Task: estimate the GW (G0W0 from PBEsol) result for monoclinic Cs2KIn2I5 (C2/m, No. 12).
Answer: calculated band gap 3.45 eV

Q: What does rev-vdW-DF2 give for Sc3Pd2Zn (P4/mmm)?
A: The calculated band gap is 0.00 eV.

Task: estimate the HSE06+D3(BJ) result for β-diarsenic tritelluride (R-3m, No. 166) (-4.5% uniaxial strain parallel to [0001]).
Answer: calculated band gap 0.00 eV
Experimentally, unstrained As2Te3 (C2/m) has a band gap of 1.0 eV (298 K).

Task: estimate the r2SCAN result for Ru2Rh (R32).
Answer: calculated band gap 0.00 eV

Task: estimate the WC result for In2S3 (R-3c) (-3% biaxial strain in the (11-20) plane).
Answer: calculated band gap 0.55 eV
Experiment gives unstrained In2S3 (I41/amd) a band gap of 2.12 eV (powder, optical characterisation).

Q: What does MS2 give for ScInAl2N4 (P2/m) (at 4 GPa)?
A: The calculated band gap is 2.16 eV.

Q: What does HSE06 give for tetragonal MgIn2GeN4 (I-42m, No. 121)?
A: The calculated band gap is 1.99 eV.

Q: What does PBEsol give for CsIn3Br4 (Cmmm) (on the lattice of TlIn3Br4)?
A: The calculated band gap is 1.21 eV.

Q: What does HSE06 give for hexagonal WCu2 (P6/mmm, No. 191)?
A: The calculated band gap is 0.00 eV.

Task: estimate the HSE06 result for Cs3RbAu2As2 (Pm) (on the lattice of Cs3RbAu2Sb2).
Answer: calculated band gap 1.06 eV

Q: What does BEEF-vdW give for two-layer pseudowollastonite (monocalcium silicate) (biaxially strained by -1% in the (001) plane)?
A: The calculated band gap is 5.12 eV.

Q: What does r2SCAN give for hexagonal Ti2CSb (P63/mmc, No. 194)?
A: The calculated band gap is 0.00 eV.

Q: What does mBEEF give for trigonal La3In2Ga (P-3m1, No. 164)?
A: The calculated band gap is 0.00 eV.

Task: estimate the HSE06 result for tetragonal TiV3NiZn (I4/mmm, No. 139).
Answer: calculated band gap 0.00 eV

Task: estimate the HISS result for tetragonal Cs5AuCl4 (I4/mmm, No. 139).
Answer: calculated band gap 3.15 eV

Task: estimate the HSE06 result for trigonal ordered Ga0.5Al0.5As (P3m1, No. 156) (biaxially strained by +0.5% in the (0001) plane).
Answer: calculated band gap 1.53 eV